First-principles data

At the DFT-HSE06 level, beta-gallium(III) nitride shows a calculated VBM–CBM gap of 2.79 eV. When it is measured, the band gap is 3.3 eV (zincblende, 0 K, direct).
According to HSEsol, ordered NbZr$_{0.5}$Ti$_{0.5}$O$_{4}$ in P-42m, No. 111 (remark: doubtful: the step to a band edge, which was taken from another method's bands, may not hold here) has a calculated VBM–CBM gap of 0.00 eV.
At the DFT-PBE level, BaPbZr$_{2}$O$_{6}$ in Amm2, No. 38 shows a calculated VBM–CBM gap of 3.39 eV.
At the DFT (LDA) level, WSSe in P-6m2 (P-6m2 order with 35% unlike pairs) shows a calculated VBM–CBM gap of 0.33 eV. As measured, WSSe (P3m1) has an optical gap of 1.89 eV (film, 1 layer, 4 K, reflectance contrast and photoluminescence).